Simulation summary

Al9Ni3Gd (R32, No. 155) | r2SCAN, at 300 K with vibrations | mean atomic volume at room temperature (r²SCAN, lattice vibrations included) 16.15 Å³ per atom [observed: volume 16.26 Å³/atom (diffraction)]